Calculated properties

At the RPBE level, the (112) surface of Y2Ge5 in Pmmn shows a DFT (RPBE) adsorption energy for C* of 3.20 eV.

According to DFT (r2SCAN), the (111) surface of As2 Ca2 Mn2 O1 in C2/m, #12 has a surface energy of 0.61 J/m^2.

According to DFT (r2SCAN), La4ZrN4 in C2/m (remark: the magnetic order is undecided) has a net magnetic moment μ of 0.10 μB per atom.

According to r2SCAN+rVV10, lithium oxalate in P2_1/c, #14 has a G of 31 GPa and a Young's modulus E of 77 GPa.

According to DFT (r2SCAN), Bi2 La2 Rh3 in I2_13, #199 has a formation energy per atom of -0.78 eV/atom.

At the r2SCAN+U level, K1 O9 Si2 V3 in P6_3/mmc, #194 shows a bulk modulus B of 117 GPa.

At the DFT (r2SCAN) level, La1 Mg2 Ni9 in R-3m, #166 shows a G of 65 GPa and a Young's modulus E of 169 GPa.

According to RPBE, the (10-10) surface of C3 Ga1 V4 in P6_3/mmc, #194 has a ΔE_ads(CO) at the RPBE level of -1.199 eV.

At the DFT (r2SCAN) level, the (010) surface of Al1 Ca2 Ge2 in Ibam, #72 shows an adsorption energy E_ads of H at the r2SCAN level of -0.27 eV.

According to DFT (r2SCAN), Ir1 Pd40 Sn8 Y7 in I4/mmm, #139 has a bulk modulus B of 139 GPa.

At the DFT (r2SCAN) level, zirconium monosulfide in P4/nmm, #129 shows a cell volume per atom of 18.0 Å3/atom. Measurements on it find a volume of 19.88 Å³/atom (diffraction).

At the DFT (r2SCAN) level, Fe1 Ir3 in Pm-3m, #221 shows a cell volume per atom of 13.8 Å3/atom.